GGA-PBEsol run on CoMo2 [Fm-3m], under an applied pressure of 6 GPa finished: volume = 14.8 Å3/atom
revPBE+D3(BJ) run on Ga2TeSe [P-6m2], -3% axial strain in the [1-100] direction finished: volume = 26.1 Å3/atom
GGA-PBEsol run on CoAl [C2/m] finished: volume = 12.4 Å3/atom
GGA-PBEsol run on TiHfSr2O6 [Fm-3m], under biaxial strain of -1% in the (001) plane finished: volume = 12.6 Å3/atom
MACE-MPA-0 (machine-learned potential) run on V2CrNbTa2C4 [Pm] finished: volume = 11.4 Å3/atom
PET-OMat-S (machine-learned potential) run on Nb2LiNaO6 [R3], under biaxial strain of +3% in the (11-20) plane finished: volume = 13.1 Å3/atom
PET-MAD-S 1.6 (machine-learned potential) run on Ni4SiGe3 [Pm] finished: volume = 13.0 Å3/atom
PET-OMat-S (machine-learned potential) run on InAlPAs [Pmm2] finished: volume = 24.8 Å3/atom
rigid-ion Morse (force field) run on Li8GeO6 [P6_3cm], +4.5% axial strain in the [1-100] direction finished: volume = 9.7 Å3/atom; vs expt.: unstrained Li8GeO6 (P63cm): volume 9.37 Å³/atom (diffraction)
GGA-PBEsol run on ZrHfSr2O6 [P4/mmm] finished: volume = 13.9 Å3/atom
GGA-PBE run on Cu2Zn6CO [P4/mmm] finished: volume = 14.1 Å3/atom
GGA-PBEsol run on BaSrTi2O6 [Pm], +1.6% biaxial strain in the (100) plane finished: volume = 12.5 Å3/atom
GGA-PBE run on HfZrNb2O8 [P2/m], -1.5% uniaxial strain along [010] finished: volume = 10.7 Å3/atom
r²SCAN run on AlGaIn2P4 [R3m], under an applied pressure of 1 GPa finished: volume = 22.7 Å3/atom
GGA-PBEsol run on HgZnMn2Sb4 [P-3m1] (remark: not the ground state) finished: volume = 21.4 Å3/atom
PET-MAD-S 1.6 (machine-learned potential) run on Li2CsCl3 [Cmcm] finished: volume = 27.0 Å3/atom
PET-OMat-S (machine-learned potential) run on delta′-NbN [P63/mmc] finished: volume = 10.9 Å3/atom; vs expt.: volume 10.55 Å³/atom (diffraction)
PET-OMat-S (machine-learned potential) run on SnGeSb2Te5 [Cm], +1% axial strain in the [001] direction finished: volume = 33.9 Å3/atom
GGA-PBE run on Co3Au5 [P4mm] finished: volume = 15.4 Å3/atom
SevenNet-0+D3(BJ) (machine-learned potential) run on Al2AsP [R3m], under biaxial strain of +1.5% in the (11-20) plane finished: volume = 21.8 Å3/atom
GFN1-xTB (tight binding) run on Ga3PAs2 [Cc] finished: volume = 23.5 Å3/atom
MACE-MPA-0 (machine-learned potential) run on Sn2MgO3 [P3m1] (remark: doubtful: it relaxed to a cell whose proportions differ from the given one's by over 8%) finished: volume = 19.9 Å3/atom
MACE-MPA-0 (machine-learned potential) run on awaruite (FeNi3), -0.5% axial strain in the [001] direction finished: volume = 11.1 Å3/atom; vs expt.: unstrained FeNi3 (Pm-3m): volume 11.14 Å³/atom (diffraction)
GGA-PBEsol run on PVO4 [Cmmm] (remark: not the ground state) finished: volume = 8.6 Å3/atom; vs expt.: PVO4 (Cmcm): volume 10.65 Å³/atom (diffraction)